[GGA-PBE] AuInSn3 (space group Cc), -0.5% biaxial strain in the (100) plane: cell volume per atom = 26.1 Å3/atom
[SCAN] NiGe (space group F-43m) (remark: doubtful: it includes the strain energy of another functional's geometry): ΔE relative to Pm-3m = 321.9 meV per atom
[r²SCAN] LaY4As5 (space group R-3m): calculated electronic band gap = 0.00 eV
[GGA-PBEsol] Al3NPAs (space group P3m1), +1% biaxial strain in the (0001) plane (remark: without LO-TO splitting): highest optical phonon frequency at Γ = 664 cm⁻¹
[r²SCAN] ordered Hg0.5Zn0.5Se (space group P63mc), P3m1 order with 50% unlike pairs: cell volume per atom = 26.0 Å3/atom
[GGA-PBEsol] CoNiSi4 (space group P4/mmm), +1.5% biaxial strain in the (001) plane: cell volume per atom = 12.8 Å3/atom
[GGA-PBEsol] ordered PtGe0.25Si0.75 (space group Pm), -2.4% biaxial strain in the (100) plane: cell volume per atom = 15.0 Å3/atom
[GGA-PBE] Ga2NP (space group P3m1), -1.5% biaxial strain in the (0001) plane: strain perpendicular to the (0001) plane = 0.691 %
[r²SCAN] Ti7C2N5 (space group C2/m), C2/m order with 43% unlike pairs (remark: doubtful: it includes the strain energy of another functional's geometry): E_rel (reference: C2/m ordering, 52% unlike pairs) = 3.448 meV per atom
[LDA] GaN, at 9 GPa: cell volume per atom = 10.8 Å3/atom; vs measured: GaN (P63mc) at ambient pressure: volume = 11.52 Å³/atom (diffraction)
[GGA-PBE] SnO2 (space group P42/nmc): softest optical mode frequency at q = 0 (negative if unstable) = 42.33 cm⁻¹
[PBE0@PBE] cubic CsO4Cl, +2.4% biaxial strain in the (001) plane: calculated electronic band gap = 7.87 eV
[EAM (force field)] TiTa (space group Cmmm), -0.8% uniaxial strain along [100]: softest optical mode frequency at q = 0 (negative if unstable) = 73.00 cm⁻¹
[GGA-PBE] HgS (space group P63mc): cell volume per atom = 27.0 Å3/atom; vs measured: HgS (F-43m): volume = 25.05 Å³/atom (diffraction)
[PBE0] Ga3As2Sb (space group I-4m2): calculated minimum direct band gap = 1.483 eV
[PET-MAD-S 1.6 (machine-learned potential)] ordered Zn3Sb1.5As0.5 (space group R-3m): softest optical mode frequency at q = 0 (negative if unstable) = -39.67 cm⁻¹
[PET-OMat-S (machine-learned potential)] RbAu4Ga6 (space group P-6m2): elastic stiffness constant C44 = 27.23 GPa, Hill-averaged Poisson ratio = 0.337, aggregate compressional wave velocity VP = 3.092 km/s, shear sound speed (polycrystalline) = 1.533 km/s, elastic Debye temperature θD = 187.4 K
[HSEsol] MgO (space group P4/mmm): calculated electronic band gap = 3.24 eV; vs measured: MgO (Fm-3m): band gap = 7.8 eV
[MACE-MPA-0 (machine-learned potential)] NiFeCo (space group I4mm): cell volume per atom = 11.3 Å3/atom
[SevenNet-l3i5 (machine-learned potential)] HfZrTi2O8 (space group Pm), -0.8% biaxial strain in the (001) plane: cell volume per atom = 19.2 Å3/atom
[GGA-PBE] HfZr2SiO8 (space group Cmm2): softest optical mode frequency at q = 0 (negative if unstable) = -28.36 cm⁻¹, average electronic part of the relative permittivity = 4.808, static refractive index n(0) averaged over directions = 2.193
[PBE+D3(BJ)] ordered GaTe0.125Se0.875 (space group P3m1), -1.6% biaxial strain in the (0001) plane: harmonic mean of the directional hole effective masses = 0.266 mₑ, energy difference ΔE with respect to the unstrained lattice = 4.723 meV per atom, average in-plane stress (tensile positive) = -1.821 GPa
[GGA-PBE] Si2N2O (space group Cmc21), +1% uniaxial strain along [001]: first-shell O bond distance (max.) = 1.639 Å, strain averaged over the two transverse directions = -0.119 %
[LDA] NaBiS2 (space group P4/mmm): formation enthalpy = -0.74 eV atom⁻¹